Computed values

crystal	symmetry	system	functional	computed band gap [eV]	experiment
YInCl6	C2/m	-	PBEsol0	5.77	-
BiTe2	C2/m	-	HSE06	0.33	-
GeSiO4	Fdd2	uniaxial strain ∥ [001]: +3%	HSE06	6.33	-
BaSrCaPbSe4	P1	-	B1WC	2.88	-
NiCo	C2/m	-	PBEsol+DMFT	0.00	-
BiScCa2O6	Fm-3m	-	DD-r2SCANH	5.01	-
PNO2F6	C2/m	-	GW (G0W0 from r2SCAN)	9.73	-
HfGe	P6_3/mmc	-	PBEsol	0.00	HfGe (Pnma): band gap 0 eV (metallic, no gap)
Zn5CdSe4Te2	P31m	lattice parameters set to MgZn5Se4Te2 values	r2SCANh	1.99	-
Sc5SiTe4	I4/m	-	r2SCAN+SOC	0.00	-
TiCdTeO6	P-31c	-	DD-RSH-CAM	5.16	-
Fr8ZrTiTe8	Amm2	-	HSE06	2.61	-